First-principles data

crystal	space group	method	theoretical least direct gap [eV]	theoretical band gap with spin-orbit coupling [eV]	theoretical least direct gap with spin-orbit coupling [eV]	measured
magnesium telluride (MgTe)	Pmmn, no. 59	HSE06 hybrid DFT	3.24	3.01	3.01	MgTe (F-43m): band gap = 3.6 eV; MgTe (zincblende, F-43m): band gap = 3.4 eV (direct, low temperature)